DFT results

Within r2SCANh, monoclinic O16 Se16 Sn1 Zn31 (C2, no. 5) is found to have an E$_{form}$ of -1.15 eV atom⁻¹.
Within r2SCAN+rVV10, rhombohedral copper scandium oxide is found to have an average volume per atom of 12.6 Å3/atom. In the lab, it shows a volume of 12.75 Å³/atom (diffraction).